Simulation summary

[PBEsol] Zr2AlIn (Pmmm): DOS within ~0.2 eV of EF = 0.733 states/eV per atom, avg. Fermi velocity vF = 3.998 10⁵ m/s, shear modulus (VRH average) = 52.84 GPa, Hill-averaged Young's modulus = 136.2 GPa, directionally averaged bare plasma frequency = 4.830 eV, direction-averaged ρλ = 11.08 10⁻¹⁶ Ω m²
[AM05] SnRhBaGe₂ (No. 107): DOS within ~0.2 eV of EF = 0.350 states/eV per atom
[N12] tantalum(IV) selenide (TaSe₂) (No. 166), ε_[112̄0] = -2.25%, uniaxial: DOS within ~0.2 eV of EF = 0.541 states/eV per atom, avg. Fermi velocity vF = 5.040 10⁵ m/s
[HSE06] PdCaN (No. 131), constrained to the CaNiN lattice: DOS within ~0.2 eV of EF = 0.234 states/eV per atom
[PBEsol] Al₃AgTi₂ (No. 166): DOS within ~0.2 eV of EF = 0.926 states/eV per atom, DOS spin polarization near EF = -9.60 %, shear modulus (VRH average) = 85.06 GPa, Hill-averaged Young's modulus = 207.1 GPa, stiffness matrix element C11 = 229.3 GPa, stiffness matrix element C12 = 58.37 GPa
[PBEsol] PbWF6 (Fm-3m), on the lattice of CaWF6 (remark: doubtful: the average over energy may be far from the value at the Fermi level itself, and can even change the other way): DOS within ~0.2 eV of EF = 1.873 states/eV per atom
[PBEsol] AgCuYCa (No. 216): DOS within ~0.2 eV of EF = 0.714 states/eV per atom, avg. Fermi velocity vF = 5.291 10⁵ m/s, shear modulus (VRH average) = 27.51 GPa, Hill-averaged Young's modulus = 71.76 GPa, stiffness matrix element C11 = 90.42 GPa, stiffness matrix element C12 = 46.30 GPa
[PBEsol] CuCoBaP₂ (No. 119): DOS within ~0.2 eV of EF = 0.788 states/eV per atom, shear modulus (VRH average) = 41.63 GPa, Hill-averaged Young's modulus = 106.7 GPa, stiffness matrix element C11 = 155.9 GPa, stiffness matrix element C12 = 28.82 GPa, stiffness matrix element C13 = 64.73 GPa
[optB88-vdW] ZnNiRuZr (No. 216): DOS within ~0.2 eV of EF = 0.340 states/eV per atom, avg. Fermi velocity vF = 3.497 10⁵ m/s
[r²SCAN] PbIr₂Sc (No. 225): DOS within ~0.2 eV of EF = 0.301 states/eV per atom, avg. Fermi velocity vF = 5.797 10⁵ m/s, DOS spin polarization near EF = 78.41 %, maximum spin magnetic moment on a single atom = 0.546 Bohr magnetons
[vdW-DF3-opt1] ZrSi2-type hafnium disilicide, pressurized to 4 GPa: DOS within ~0.2 eV of EF = 0.227 states/eV per atom
[r²SCAN] TaZnGe2 (P4/mmm): DOS within ~0.2 eV of EF = 0.420 states/eV per atom, avg. Fermi velocity vF = 8.191 10⁵ m/s, directionally averaged bare plasma frequency = 7.650 eV, unscreened plasma energy in the basal plane = 7.963 eV, bare c-axis plasma frequency ωp,c = 6.982 eV, direction-averaged ρλ = 8.218 10⁻¹⁶ Ω m²
[HISS] TiBaAs₂ (No. 194): DOS within ~0.2 eV of EF = 0.129 states/eV per atom
[r²SCAN+rVV10] Sn3Te (P4/mmm) (remark: doubtful): DOS within ~0.2 eV of EF = 0.446 states/eV per atom, avg. Fermi velocity vF = 8.162 10⁵ m/s
[LDA] Ir2Pt (I4/mmm): DOS within ~0.2 eV of EF = 1.172 states/eV per atom, avg. Fermi velocity vF = 5.077 10⁵ m/s
[r²SCAN+SOC] dimanganese nitride (Mn₂N) (No. 58): DOS within ~0.2 eV of EF = 0.391 states/eV per atom, maximum spin magnetic moment on a single atom = 2.649 Bohr magnetons, max. abs. orbital moment on a single atom = 0.008 Bohr magnetons [expt.: Mn2N (ξ-Fe2N type, Pbcn): ordered moment = 1.4 μB (for Mn, 230 K, neutron diffraction)]
[r²SCAN+D3(BJ)-ATM+SOC] CuRh₂V (No. 40): DOS within ~0.2 eV of EF = 0.490 states/eV per atom
[r²SCAN] SnHgYb (No. 186), -2% equibiaxial strain in (0001) (remark: doubtful): DOS within ~0.2 eV of EF = 0.320 states/eV per atom
[r²SCAN+D3(BJ)] TlAgSe₂ (No. 166): DOS within ~0.2 eV of EF = 0.580 states/eV per atom, avg. Fermi velocity vF = 5.017 10⁵ m/s
[optB88-vdW] Zn₂Sr₃Ba (No. 99): DOS within ~0.2 eV of EF = 0.846 states/eV per atom
[rVV10] tantalum(IV) fluoride (TaF₄) (No. 139), (001) biaxial strain, ε∥ = -3%, ε⊥ = 0: DOS within ~0.2 eV of EF = 0.587 states/eV per atom, total energy per atom referenced to zero strain = 26.15 meV/atom, average in-plane stress (tensile positive) = -11.69 GPa
[PBEsol] HfInS2 (R-3m): DOS within ~0.2 eV of EF = 0.398 states/eV per atom, avg. Fermi velocity vF = 6.240 10⁵ m/s, shear modulus (VRH average) = 15.36 GPa, Hill-averaged Young's modulus = 41.08 GPa, stiffness matrix element C11 = 100.9 GPa, stiffness matrix element C12 = 29.11 GPa
[LDA] WAl (Fd-3m): DOS within ~0.2 eV of EF = 0.252 states/eV per atom, avg. Fermi velocity vF = 4.944 10⁵ m/s
[HSE06] NbW₂C₂Si (No. 38): DOS within ~0.2 eV of EF = 0.336 states/eV per atom
[rSCAN] CdPtNiZn (I-4m2): DOS within ~0.2 eV of EF = 0.327 states/eV per atom, avg. Fermi velocity vF = 8.079 10⁵ m/s
[rVV10] P₂Sb₂S₃ (No. 166): DOS within ~0.2 eV of EF = 0.258 states/eV per atom
[HSEsol] Al₅Ir₄Ta (No. 123): DOS within ~0.2 eV of EF = 0.144 states/eV per atom
[PBEsol] Y2CuAg (Amm2): DOS within ~0.2 eV of EF = 0.879 states/eV per atom, avg. Fermi velocity vF = 3.173 10⁵ m/s, shear modulus (VRH average) = 14.58 GPa, Hill-averaged Young's modulus = 40.98 GPa, Poisson's ratio (Hill) = 0.405, polycrystalline longitudinal sound velocity = 3.757 km/s
[optB88-vdW] Ga₃Cu₂ (No. 164): DOS within ~0.2 eV of EF = 0.395 states/eV per atom
[LDA] RuW (No. 51): DOS within ~0.2 eV of EF = 1.056 states/eV per atom, avg. Fermi velocity vF = 3.807 10⁵ m/s
[PBEsol] indium metal (In) (No. 139), uniaxially strained by +2% along [001], zero transverse strain: DOS within ~0.2 eV of EF = 0.431 states/eV per atom, avg. Fermi velocity vF = 15.30 10⁵ m/s, directionally averaged bare plasma frequency = 10.34 eV, unscreened plasma energy in the basal plane = 10.26 eV, bare c-axis plasma frequency ωp,c = 10.51 eV, direction-averaged ρλ = 7.514 10⁻¹⁶ Ω m² [expt.: unstrained In (I4/mmm): plasma energy = 10.9 eV (unrestricted Drude plus two-Lorentz fit)]
[rev-vdW-DF2] SrPt4In (F-43m): DOS within ~0.2 eV of EF = 0.342 states/eV per atom